{"formula": "trigonal diniobium carbide", "sg": "P-3m1", "case": "-1% biaxial strain in the (11-20) plane", "xc": "HSEsol", "density of states within about 0.2 eV of the Fermi level [states/eV per atom]": 0.234, "mean Fermi velocity [10⁵ m/s]": 3.960, "energy relative to the unstrained cell [meV/atom]": 4.180, "mean in-plane stress, positive in tension [GPa]": -5.191}
{"formula": "tetragonal CaCoGe2Ni", "sg": "I-4m2", "xc": "PET-OMat-S (machine-learned potential)", "remark": "without LO-TO splitting", "highest zone-center phonon [cm⁻¹]": 262}
{"formula": "monoclinic AuCu2FrS2", "sg": "C2/m", "xc": "DFT-PBEsol", "volume [Å³ per atom]": 27.9}
{"formula": "NiCu3Al", "sg": "I4mm", "xc": "SevenNet-l3i5 (machine-learned potential)", "lowest optical phonon at the zone centre (negative if imaginary) [cm⁻¹]": 121.6}
{"formula": "hexagonal AlInS3", "sg": "P63/mmc", "xc": "DFT-PBEsol", "elastic constant C13 [GPa]": 48.22, "elastic constant C33 [GPa]": 161.8, "elastic constant C44 [GPa]": 43.01, "Poisson's ratio (Hill average)": 0.330, "longitudinal speed of sound in a polycrystal [km/s]": 5.764, "transverse speed of sound in a polycrystal [km/s]": 2.901}
{"formula": "Mg4Ta2Ni3Pd3", "sg": "P4/mmm", "case": "on the lattice of Mg4Ta2Pd3Pt3", "xc": "DFT-HSE06", "calculated band gap [eV]": 0.00}
{"formula": "Ni10SnSiSe4", "sg": "Cmmm", "case": "-2.4% uniaxial strain along [001]", "xc": "r²SCAN+rVV10", "density of states within about 0.4 eV of the Fermi level [states/eV per atom]": 0.562, "energy relative to the unstrained cell [meV/atom]": 3.692, "uniaxial stress, positive in tension [GPa]": -3.622}
{"formula": "cubic InPd3", "sg": "Pm-3m", "case": "+0.8% uniaxial strain along [111]", "xc": "DFT-HSE06", "density of states within about 0.2 eV of the Fermi level [states/eV per atom]": 0.417, "mean Fermi velocity [10⁵ m/s]": 6.489}
{"formula": "cubic Na9PTe3", "sg": "Pm-3m", "xc": "PET-OMat-S (machine-learned potential)", "remark": "without LO-TO splitting", "highest zone-center phonon [cm⁻¹]": 249}
{"formula": "orthorhombic Nb2Si4TaTi", "sg": "Pmm2", "xc": "DFT-r2SCAN", "remark": "doubtful: it relaxed to a cell whose proportions differ from the given one's by over 8%", "volume [Å³ per atom]": 15.5}
{"formula": "trigonal NbSe4Te2V2", "sg": "P3m1", "case": "no spin", "xc": "rev-vdW-DF2", "lattice constant a [Å]": 3.399, "lattice constant c [Å]": 20.21, "density [g/cm³]": 6.290, "mean distance to the nearest neighbour [Å]": 2.602}
{"formula": "NbRu4Ge3", "sg": "Pmmm", "xc": "PBEsol+SOC", "remark": "doubtful: it includes the strain energy of another functional's geometry", "formation energy [eV per atom]": -0.26}
{"formula": "tetragonal Mo8Ta", "sg": "I4/mmm", "case": "+1.5% biaxial strain in the (100) plane, other dimensions held", "xc": "DFT-r2SCAN", "calculated band gap [eV]": 0.00}
{"formula": "wurtzite InAs", "sg": "P63mc", "case": "-0.8% biaxial strain in the (10-10) plane", "measured": "InAs (wurtzite, P63mc): band gap = 0.44 eV (nanostructure, 300 K, polarized photocurrent spectroscopy)", "xc": "DFT-HSE06", "calculated smallest direct gap [eV]": 0.512, "energy relative to the unstrained cell [meV/atom]": 1.741, "mean in-plane stress, positive in tension [GPa]": -0.925}
{"formula": "monoclinic Hf2Mo", "sg": "C2/m", "xc": "DFT-r2SCAN", "density of states within about 0.2 eV of the Fermi level [states/eV per atom]": 0.805}
{"formula": "BaLaPSe", "sg": "R3m", "xc": "DFT-PBEsol", "remark": "doubtful", "mean electronic relative permittivity": 9.510, "long-wavelength refractive index (mean over directions)": 3.084}
{"formula": "monoclinic Ge5O12Si", "sg": "Cm", "case": "at 4.5 GPa", "xc": "DFT-PBEsol", "volume [Å³ per atom]": 12.9}
{"formula": "tetragonal chromium(II) oxide", "sg": "P42/mmc", "xc": "DFT-r2SCAN", "remark": "not the ground state", "density of states within about 0.2 eV of the Fermi level [states/eV per atom]": 0.274, "mean Fermi velocity [10⁵ m/s]": 4.831, "spin polarisation near the Fermi level [%]": -33.22, "largest spin moment on one atom [μB]": 3.227}
{"formula": "monoclinic LaPbRuSi", "sg": "P21/m", "case": "+1% uniaxial strain along [010]", "xc": "DFT-PBEsol", "volume [Å³ per atom]": 22.0}
{"formula": "LiAgIn2Se4", "sg": "I-4", "xc": "DFT-PBEsol", "remark": "doubtful", "mean electronic relative permittivity": 7.844, "long-wavelength refractive index (mean over directions)": 2.801}
{"formula": "tetragonal In2SnZr5", "sg": "I4/mmm", "xc": "OFR2", "density of states within about 0.2 eV of the Fermi level [states/eV per atom]": 0.871}
{"formula": "orthorhombic SSeZr", "sg": "Pmn21", "xc": "PET-MAD-S 1.6+D3(BJ) (machine-learned potential)", "bulk modulus [GPa]": 35}
{"formula": "trigonal SrTe3Zn2", "sg": "P-3m1", "xc": "PET-OMat-S (machine-learned potential)", "elastic constant C44 [GPa]": 18.97, "Poisson's ratio (Hill average)": 0.329, "longitudinal speed of sound in a polycrystal [km/s]": 3.330, "transverse speed of sound in a polycrystal [km/s]": 1.681, "elastic Debye temperature [K]": 183.8}
{"formula": "K2BiRuO6", "sg": "Fm-3m", "case": "on the lattice of K2NbRuO6", "xc": "DFT-PBEsol", "magnetic moment [μB per atom]": 0.26}
{"formula": "monoclinic S4Se2Sn2Zr", "sg": "C2/m", "case": "-1.5% biaxial strain in the (001) plane", "xc": "HSE06+D3", "lattice constant a [Å]": 18.95, "lattice constant b [Å]": 3.640, "lattice constant c [Å]": 6.248, "density [g/cm³]": 4.740, "mean distance to the nearest neighbour [Å]": 2.577, "shortest distance from S to its first shell of neighbours [Å]": 2.547}
{"formula": "trigonal CaCl6CsSb", "sg": "P312", "case": "+1% biaxial strain in the (0001) plane, other dimensions held", "xc": "DFT-r2SCAN", "median energy of the optical transitions [eV]": 7.873, "energy relative to the unstrained cell [meV/atom]": 0.500, "mean in-plane stress, positive in tension [GPa]": 0.395}
{"formula": "hexagonal Pd2Ge", "sg": "P-62m", "xc": "PET-MAD-S 1.6 (machine-learned potential)", "volume [Å³ per atom]": 15.0}
{"formula": "orthorhombic AlHf2Nb", "sg": "Cmcm", "case": "-3% uniaxial strain along [001]", "xc": "rev-vdW-DF2", "density of states within about 0.2 eV of the Fermi level [states/eV per atom]": 0.841}
{"formula": "BaPbSn2O6", "sg": "Pmm2", "case": "-1.5% biaxial strain in the (010) plane", "xc": "HSE06@PBE", "calculated band gap [eV]": 2.84}
{"formula": "monoclinic CdCl4Ge", "sg": "C2/m", "case": "on the lattice of CdGeBr4", "xc": "rev-vdW-DF2", "bulk modulus [GPa]": 5}
{"formula": "triclinic P9S2Se4", "sg": "P-1", "xc": "DFT-PBEsol", "density of states within about 0.4 eV of the Fermi level [states/eV per atom]": 0.239}
{"formula": "trigonal Cd2MgS6Zn3", "sg": "P3m1", "case": "P3m1 order with 7% unlike pairs", "xc": "DFT-HSE06", "calculated band gap [eV]": 2.57}